Computed values

Rb2Te5 (C2/m, no. 12), (110) surface plane, 20.2 Å slab | DFT (PBEsol) | electron affinity: 3.13 eV
Mn3GaN (R-3m, no. 166), O_N, substituted fraction x = 1/7 | r2SCAN meta-GGA | electronic density of states near the Fermi level (within about 0.4 eV): 0.572 states/eV per atom | electron spin polarization in an energy window around EF: -30.11 % | total spin magnetic moment of the cell: 75.63 μ_B | maximum spin magnetic moment on a single atom: 3.478 μ_B
RbMgSbBr6 (P312) | PET-OMat-S (machine-learned potential) | elastic stiffness constant C44: 4.39 GPa | Poisson's ratio (Voigt–Reuss–Hill average): 0.323 | isotropic aggregate VP: 2.300 km s⁻¹ | polycrystalline shear wave velocity: 1.177 km s⁻¹ | Debye temperature from elastic wave velocities: 116.1 K
MgIrGe (P4/nmm, no. 129), (100) surface plane, 10.2 Å slab | HSE06 hybrid DFT | work function φ: 4.41 eV
SrMgCu2Ga2 (P-3m1, no. 164) | r2SCAN meta-GGA | formation energy: -0.33 eV atom⁻¹
La3IrNi2Sn3 (P-62m, no. 189), (10-10) surface plane, 6.4 Å slab | DFT (PBEsol) | work function φ: 2.65 eV
Ti5Ru3 (P4/mmm), (110) surface, 6.5 Å film | r2SCAN meta-GGA | surface energy γ: 2.42 J/m2
Rb2CaBr4 (C2/m) | HSE06 hybrid DFT | formation energy: -2.08 eV atom⁻¹
ilmenite ZnSnO3 | DD-r²SCANH | calculated largest energy gap near the Fermi level: 4.355 eV | calculated energy gap between occupied and unoccupied states: 4.355 eV [lab value: optical gap 3.7 eV (at an unstated temperature, by optical absorption)]
CaRu2C2 (I4/mmm), (100) surface, 3.8 Å film | r²SCAN+SOC | work function φ: 4.27 eV
K2MoO3S (C2/m, no. 12), V_S^{0}, 28-atom supercell, elemental reference states | mBEEF (remark: doubtful: it includes the strain energy of another functional's geometry) | energy of formation: 3.28 eV
NbCoNiAl (F-43m, no. 216), (110) surface plane, 6.3 Å slab | r2SCAN meta-GGA | work function φ: 4.37 eV